{"formula": "SnTiSi2O8", "sg": "I-4m2", "xc": "rigid-ion Morse (force field)", "Voigt–Reuss–Hill shear modulus [GPa]": 85.30, "E_Hill [GPa]": 226.3, "elastic stiffness constant C11 [GPa]": 356.1, "elastic stiffness constant C12 [GPa]": 200.5, "elastic stiffness constant C13 [GPa]": 144.5, "elastic stiffness constant C33 [GPa]": 291.0}
{"formula": "Hf2Si8TiW", "sg": "C222", "xc": "PET-OMAD-S (machine-learned potential)", "formation energy [eV atom⁻¹]": -0.55}
{"formula": "Ge9Sn", "sg": "Imm2", "case": "uniaxially strained by +0.8% along [001]", "xc": "PET-MAD-S 1.6 (machine-learned potential)", "atomic volume [Å³/atom]": 24.2}
{"formula": "AlBP2", "sg": "P3m1", "case": "ε_biax = -1% in the (0001) plane", "xc": "PBE", "average electron effective mass [m0]": 0.42}
{"formula": "TiMoCN", "sg": "R3m", "xc": "r2SCAN", "density of states within about 0.2 eV of the Fermi energy [states/eV per atom]": 0.370, "average vF [10⁵ m/s]": 5.414}
{"formula": "CdIn2Sb4Sn", "sg": "Cm", "case": "ε_biax = +0.75% in the (001) plane", "xc": "r2SCAN", "remark": "doubtful", "density of states within about 0.2 eV of the Fermi energy [states/eV per atom]": 0.023}
{"formula": "MoS2Se2W", "sg": "P-6m2", "case": "uniaxially strained by +1% along [1-100]", "xc": "LDA", "strain energy per atom [meV atom⁻¹]": 1.201, "uniaxial tensile stress (negative in compression) [GPa]": 2.089}
{"formula": "PtGe3S2Se2", "sg": "Imm2", "xc": "optB88-vdW", "frequency of the lowest Γ-point optical mode (negative values denote imaginary frequencies) [cm^-1]": -115.4}
{"formula": "O4TiZr", "sg": "Pmn2_1", "xc": "rigid-ion Morse (force field)", "atomic volume [Å³/atom]": 19.3}
{"formula": "Ni3Cd2Ga", "sg": "P4/mmm", "xc": "MACE-MPA-0 (machine-learned potential)", "Voigt–Reuss–Hill shear modulus [GPa]": 39.93, "E_Hill [GPa]": 107.2, "elastic stiffness constant C11 [GPa]": 140.1, "elastic stiffness constant C12 [GPa]": 95.06, "elastic stiffness constant C13 [GPa]": 104.3, "elastic stiffness constant C33 [GPa]": 138.0}
{"formula": "Ta8Nb2C5", "sg": "C2/m", "xc": "WC", "remark": "doubtful: the average over energy may be far from the value at the Fermi level itself, and can even change the other way", "density of states within about 0.4 eV of the Fermi energy [states/eV per atom]": 0.327}
{"formula": "Sr3ZrTiRuO9", "sg": "P3m1", "case": "-0.8% uniaxial strain along [0001]", "xc": "PBEsol", "⟨ε⊥⟩ [%]": 0.247}
{"formula": "AlCsO2", "sg": "Fd-3m", "xc": "LDA", "calculated band gap [eV]": 4.63}
{"formula": "CdCoMg4O6", "sg": "P-3m1", "xc": "PET-OMat-S (machine-learned potential)", "elastic stiffness constant C44 [GPa]": 65.40}
{"formula": "AuNaO2", "sg": "P-1", "case": "in the unit cell of NaMnO2", "xc": "PW91", "average electron effective mass [m0]": 0.67}
{"formula": "NaCl-type InTe", "case": "4.5 GPa", "xc": "PBE", "remark": "without LO-TO splitting", "highest-frequency Γ mode without LO–TO splitting [cm^-1]": 103}
{"formula": "O3W", "sg": "P4/nmm", "xc": "PET-MAD-S 1.6 (machine-learned potential)", "frequency of the lowest Γ-point optical mode (negative values denote imaginary frequencies) [cm^-1]": -120.5}
{"formula": "BrCs2I", "sg": "P4/mmm", "xc": "PBE+D3", "formation energy [eV atom⁻¹]": -1.98}
{"formula": "Si", "sg": "Ia-3", "measured": "volume 18.26 Å³/atom (diffraction)", "xc": "Tersoff (force field)", "atomic volume [Å³/atom]": 18.3}
{"formula": "CHfNTi", "sg": "P4/mmm", "xc": "PBEsol", "lattice constant a [Å]": 3.153, "lattice parameter c [Å]": 4.365, "density [g/cm^3]": 9.657, "nearest-neighbor distance averaged over all atoms [Å]": 2.183}
{"formula": "CsKMgSe2", "sg": "P-4m2", "case": "in the unit cell of CsKMgTe2", "xc": "GW (G₀W₀@LDA)", "calculated band gap [eV]": 1.87}
{"formula": "Ga2SeTe", "sg": "P3m1", "case": "ε_biax = +1.6% in the (0001) plane", "xc": "PBEsol+D3", "atomic volume [Å³/atom]": 27.4}
{"formula": "AuSi3Sr", "sg": "I4mm", "measured": "a = 4.409, c = 9.947 Å", "xc": "PBE", "lattice constant a [Å]": 4.431, "lattice parameter c [Å]": 10.04, "density [g/cm^3]": 6.215, "nearest-neighbor distance averaged over all atoms [Å]": 2.688}
{"formula": "C", "sg": "Ia-3", "case": "-1.2% biaxial strain in the (110) plane", "measured": "unstrained C (diamond, Fd-3m): electron mass 0.386 m_e (single crystal, conductivity, time-resolved cyclotron resonance)", "xc": "r2SCAN", "average electron effective mass [m0]": 0.41}